DFT results

[r2SCAN+U] RbMnO₂ (No. 2) (remark: without LO-TO splitting): highest-frequency Γ mode without LO–TO splitting = 643 cm⁻¹
[r²SCAN] Y₃ONS₂ (No. 12) (remark: without LO-TO splitting): highest-frequency Γ mode without LO–TO splitting = 627 cm⁻¹
[r2SCAN+U] erbium ferrite (No. 62) (remark: without LO-TO splitting): highest-frequency Γ mode without LO–TO splitting = 654 cm⁻¹ [experiment: highest zone-centre phonon 643 cm⁻¹ (single crystal, 295 K, Raman)]
[r2SCAN+rVV10] C₂H₄Cl₂Pt (No. 2) (remark: without LO-TO splitting): highest-frequency Γ mode without LO–TO splitting = 3231 cm⁻¹
[PBEsol+U] Y₂Mo₂O₇ (No. 88) (remark: without LO-TO splitting): highest-frequency Γ mode without LO–TO splitting = 736 cm⁻¹
[r²SCAN] mitscherlichite (K₂CuCl₄·2H₂O) (remark: has imaginary modes; without LO-TO splitting): highest-frequency Γ mode without LO–TO splitting = 3415 cm⁻¹
[r²SCAN] oldhamite (calcium monosulfide) (remark: without LO-TO splitting): highest-frequency Γ mode without LO–TO splitting = 229 cm⁻¹ [experiment: highest zone-centre phonon 229 cm⁻¹ (single crystal, infrared reflection)]
[r2SCAN+rVV10] K₂ZnSiSe₄ (No. 70) (remark: without LO-TO splitting): highest-frequency Γ mode without LO–TO splitting = 434 cm⁻¹
[r²SCAN] SrS₄O₁₃ (No. 15) (remark: without LO-TO splitting): highest-frequency Γ mode without LO–TO splitting = 1418 cm⁻¹
[PBEsol+U] Sr2CuO3 (Immm) (remark: without LO-TO splitting): highest-frequency Γ mode without LO–TO splitting = 540 cm⁻¹
[r²SCAN] Mg₂RhIrO₆ (No. 146) (remark: without LO-TO splitting): highest-frequency Γ mode without LO–TO splitting = 631 cm⁻¹
[r2SCAN+rVV10] WMoSe2S2 (P-3m1) (remark: without LO-TO splitting): highest-frequency Γ mode without LO–TO splitting = 431 cm⁻¹
[r2SCAN+U] FeMoO₄Cl (No. 129) (remark: without LO-TO splitting): highest-frequency Γ mode without LO–TO splitting = 990 cm⁻¹
[r²SCAN] Ba₃Al₂Si₂ (No. 71) (remark: without LO-TO splitting): highest-frequency Γ mode without LO–TO splitting = 368 cm⁻¹
[r2SCAN+U] Sr₃Fe₂NbO₉ (No. 164) (remark: has imaginary modes; without LO-TO splitting): highest-frequency Γ mode without LO–TO splitting = 835 cm⁻¹
[r²SCAN] ZnPtTeO₆ (No. 163) (remark: without LO-TO splitting): highest-frequency Γ mode without LO–TO splitting = 691 cm⁻¹
[r²SCAN] Ba₃Nb₁₆O₂₃ (No. 65) (remark: without LO-TO splitting): highest-frequency Γ mode without LO–TO splitting = 596 cm⁻¹
[r²SCAN] strontium vanadate fluoride (No. 176) (remark: without LO-TO splitting): highest-frequency Γ mode without LO–TO splitting = 907 cm⁻¹
[r2SCAN+rVV10] SbSe₂ (No. 12) (remark: without LO-TO splitting): highest-frequency Γ mode without LO–TO splitting = 261 cm⁻¹
[r2SCAN+U] Ca2Fe2O5 (Pbam) (remark: has imaginary modes; without LO-TO splitting): highest-frequency Γ mode without LO–TO splitting = 715 cm⁻¹
[r2SCAN+U] olivine magnesium manganese orthosilicate (remark: without LO-TO splitting): highest-frequency Γ mode without LO–TO splitting = 975 cm⁻¹
[r²SCAN] Li₂U₃O₇(PO₄)₂ (No. 141) (remark: without LO-TO splitting): highest-frequency Γ mode without LO–TO splitting = 1116 cm⁻¹
[r2SCAN+rVV10] SbOSe (No. 5) (remark: without LO-TO splitting): highest-frequency Γ mode without LO–TO splitting = 590 cm⁻¹
[r²SCAN] LaNi (Cmcm) (remark: without LO-TO splitting): highest-frequency Γ mode without LO–TO splitting = 122 cm⁻¹